Computed values

At the GGA-PBE level, Ba2ZnAsBi (Ima2, no. 46) (+0.8% uniaxial strain along [100]) shows a computed band gap Eg of 0.40 eV. At the optB88-vdW level, a sheet of GaSe shows a computed band gap Eg of 1.73 eV. At the HSE06@PBE level, an isolated sheet of germanium monosulfide (on the lattice of SnS) shows a computed band gap Eg of 2.17 eV. At the GGA-PBE level, Pt5Ni3Ge2Si6 (Pm, no. 6) (+2.25% uniaxial strain along [100]) shows a computed band gap Eg of 0.00 eV. According to GLLB-SC, sodium thioantimonate (I-43m, no. 217) (-2% uniaxial strain along [111]) has a computed band gap Eg of 3.53 eV. According to GW (G0W0 from PBE), Cd2ZnTe3 (P3m1, no. 156) has a computed band gap Eg of 1.19 eV. At the revPBE level, MgZn3O4 (Cm) (at 5 GPa) shows a computed band gap Eg of 1.59 eV. Experimentally, MgZn3O4 (alloy, P63mc) has a band gap of 3.83 eV (film, optical absorption). At the GGA-PBEsol level, W2IrPt (Pmm2, no. 25) (-0.75% biaxial strain in the (100) plane) shows a computed band gap Eg of 0.00 eV.